First-principles data

- ordered In0.75Al0.25Sb in Pmm2, No. 25: HSE06 V/N 34 Å³ per atom
- Au2ZrAl in P4/mmm, on the lattice of Au2AgAl: WC computed Eg 0.0 eV
- HfRu2In in P4/mmm, No. 123: r2SCAN ΔEf -0.5 eV per atom
- Ti3NbMoAl in I4/mmm, No. 139: r2SCAN ρ 6.025 g/cm³, mean NN distance 2.746 Å, cell length a 4.623 Å, length of lattice vector c 18.54 Å, average distance from the Nb site to its 14 nearest neighbors 2.957 Å
- α-Li2O, +2.4% uniaxial deformation along [110]: PBEsol V/N 8 Å³ per atom [experiment: unstrained Li2O (Fm-3m): volume = 8.26 Å³/atom (diffraction)]
- CaGa2Te4 in P-42m, No. 111: r2SCAN ρ 4.430 g/cm³, mean NN distance 2.707 Å, cell length a 5.985 Å, length of lattice vector c 7.219 Å, average distance from the Ca site to its 4 nearest neighbors 3.048 Å
- AgGaSe2 in P-4m2, No. 115, +2.4% uniaxial deformation along [110]: PBEsol E_strain 1.199 meV per atom, applied uniaxial stress (σ > 0 for tension) 0.718 GPa
- delafossite CuGaO2, biaxially strained by +1% in the (10-10) plane, cell otherwise fixed: SCAN computed Eg 1.1 eV [experiment: unstrained CuGaO2 (R-3m): band gap = 2.55 eV (powder, optical absorption)]
- Y3AlN4 in R3m, No. 160: MACE-MPA-0 (machine-learned potential) V/N 17 Å³ per atom
- SrBiAs in Cmcm, No. 63: r2SCAN N(E) within ~0.2 eV of EF 0.333 states/eV per atom
- SrLaPSe in R3m, No. 160: r2SCAN average high-frequency dielectric constant 7.285, static refractive index n(0) averaged over directions 2.699
- W2B in I4/mcm, No. 140, +1.5% uniaxial deformation along [100]: PET-OMAD-S (machine-learned potential) frequency of the lowest Γ-point optical mode (negative values denote imaginary frequencies) 17.58 1/cm
- EuCuSF in P4/nmm, No. 129: HSE06 largest local magnetic moment (spin contribution) 6.855 μB
- ordered In0.2Ga0.8P0.6As0.4 in I-4m2, No. 119: LDA average electron effective mass 0.06 m_0
- PtNi in R-3m, -1% biaxial strain in the (11-20) plane: LDA+SOC net magnetic moment μ 0.4 μ_B/atom [experiment: unstrained Ni0.5Pt0.5 (alloy, Fm-3m): saturation moment per atom = 0.22 μB (average moment per atom)]
- Ti6GaSi in Pm-3, No. 200: PET-OMat-S (machine-learned potential) (remark: without LO-TO splitting) top zone-centre optical mode 315 1/cm